Computed values

formula, symmetry, case, theory, remark, average volume per atom [Å^3/atom], lab value
UPd2Si2, I4/mmm, -, PBEsol, -, 16.4, volume 17.67 Å³/atom (diffraction)
Ni3Ga, I4/mmm, -, PET-OMat-S (machine-learned potential), -, 11.4, -
Si2H2Cl4, P2_1/c, at 4 GPa, r2SCAN+D3(BJ), -, 18.2, -
Zr2FeCoNi2GaAl, Pmm2, -, PBEsol, -, 13.6, -
La2PdAs2, P63/mmc, at 0.5 GPa, r²SCAN, -, 25.2, -
Hf2ReS3Se3, Cm, -, r2SCAN+D3(BJ), -, 21.7, -
Mo4IrRhCo2, P4/mmm, -, HSE06, -, 13.5, -
Ca3SiO, Imma, -1% uniaxial strain along [010], HSE06, -, 20.8, unstrained Ca3SiO (Pnma): volume 20.98 Å³/atom (diffraction)
Lu3TiSn2N2, P3m1, -, HSE06, -, 17.8, -
LaIrSbO6, P312, -, r²SCAN, -, 14.0, -
Ca2Lu3ScO8, Cm, -, MACE-MPA-0 (machine-learned potential), -, 13.1, -
PbHg4SeTe4, Imm2, -, r²SCAN, -, 36.5, -
CeCoSi, P4/nmm, -0.75% uniaxial strain along [001], PBEsol, -, 17.3, -
InAl3N2P2, Cmm2, -, PET-OMAD-S (machine-learned potential), -, 16.0, -
Ta5V4Co, P4/mmm, -, PBEsol, -, 15.0, -
MoFe2AuN, P4/mmm, -, PBEsol, -, 12.2, -
In3Ag2Co2Sb3, P3m1, -2.4% uniaxial strain along [1-100], rev-vdW-DF2, -, 22.0, -
Zn3InFeO6, R3m, -, PET-OMat-S (machine-learned potential), -, 12.4, -
CrHfF6, I4/mmm, at 3 GPa, PBEsol, -, 16.3, -
Sn3Sb6Te11Se, Cm, -, rev-vdW-DF2, -, 32.2, -
Ag2InBr5, Cmcm, -, SevenNet-0 (machine-learned potential), doubtful: it relaxed to a cell whose proportions differ from the given one's by over 8%, 34.5, -
LiAgC2, P-6m2, -3% biaxial strain in the (0001) plane, r²SCAN, -, 15.4, -
CGa4Br6O, R3m, at 1 GPa, LDA, -, 24.6, -
Ta2V3Rh, R-3m, -, r²SCAN, -, 15.0, -
Ga2TeS, P4/mmm, -, r²SCAN, -, 21.7, -
Re2SSeTe2, R3m, -, LDA, doubtful: it relaxed to a cell whose proportions differ from the given one's by over 8%, 20.4, -
YGaN2, P3m1, -, AM05, -, 14.7, -
Sn2Ge, Fm-3m, -, rMS-RPBEl, -, 27.5, -
Ti2Pt3S3Se7, P3m1, -, rev-vdW-DF2, -, 20.7, -
MgCd2HgTe4, P3m1, P3m1 order with 10% unlike pairs, SevenNet-0 (machine-learned potential), -, 36.1, -
GeSi4C2, R3m, -, HSE06, -, 14.3, -
Ca2SiTe4, P2_1/m, -, r²SCAN, -, 32.5, -